Computed values

SrCdO2 in Pnma / r2SCAN+D3(BJ)-ATM (remark: without LO-TO splitting) / highest zone-center phonon: 549 cm⁻¹
WTaGe2Si2 in Cm / r²SCAN / density of states within about 0.2 eV of the Fermi level: 0.231 states/eV per atom / Drude plasma energy (mean over directions): 4.344 eV / resistivity times mean free path, ρλ (mean over directions): 18.33 10⁻¹⁶ Ω m²
MgB2C2 in Pnnm, +1.8% shear strain between [010] and [001] / PBEsol / lowest optical phonon at the zone centre (negative if imaginary): 145.2 cm⁻¹ / mean electronic relative permittivity: 8.779 / long-wavelength refractive index (mean over directions): 2.963
In2AsSb in P-4m2 / PET-OMAD-S (machine-learned potential) / elastic constant C44: 28.37 GPa / Poisson's ratio (Hill average): 0.295 / Vickers hardness (empirical estimate): 3.250 GPa / longitudinal speed of sound in a polycrystal: 3.618 km/s / transverse speed of sound in a polycrystal: 1.953 km/s / elastic Debye temperature: 205.8 K
Sc2InN3 in C2/c / PBEsol / volume: 11.6 Å³ per atom
Hf6NiSb2 in P-62m, on the lattice of Hf6NiGa2 / r²SCAN / density of states within about 0.2 eV of the Fermi level: 0.486 states/eV per atom
CaNi4S4O4 in C2/m / PET-OMat-S (machine-learned potential) (remark: doubtful: it relaxed to a cell whose proportions differ from the given one's by over 8%) / shear modulus (Hill average): 31.94 GPa / Young's modulus (Hill average): 82.04 GPa / highest zone-centre vibration of the computed cell: 638.6 cm⁻¹ / Poisson's ratio (Hill average): 0.284 / longitudinal speed of sound in a polycrystal: 5.109 km/s / transverse speed of sound in a polycrystal: 2.805 km/s
AgScSnO4 in I-4 / PBEsol (remark: without LO-TO splitting) / highest zone-center phonon: 729 cm⁻¹
NaHS in Cmcm / HSE06 / volume: 17.2 Å³ per atom
MnNiPdSe6 in P312 / SCAN+rVV10 (remark: not the ground state) / theoretical band gap: 0.00 eV
tetragonal TlInTe2 in I4/mcm, at 1.5 GPa / PBEsol (remark: without LO-TO splitting) / highest zone-center phonon: 187 cm⁻¹
bismuthyl fluoride in R-3m / PBEsol / volume: 15.3 Å³ per atom; vs experiment: BiOF (P4/nmm): volume 14.57 Å³/atom (diffraction)